Computed values

Compound	Symmetry	System	Method	Average volume per atom [Å3/atom]	measured
3R-WS2	R3m	at 2 GPa	r²SCAN+rVV10	17.4	WS2 (R3m) at ambient pressure: volume 17.74 Å³/atom (diffraction)
orthorhombic Al₅P₃Se₃	Pmm2	-	MACE-MPA-0 (machine-learned potential)	22.8	-
SrRhSi3	I4mm	-	HSE	17.9	-
trigonal lead cadmium iodide Pb₂CdI₆	P3̄1m	-	PET-OMAD-S+D3(BJ) (machine-learned potential)	36.3	-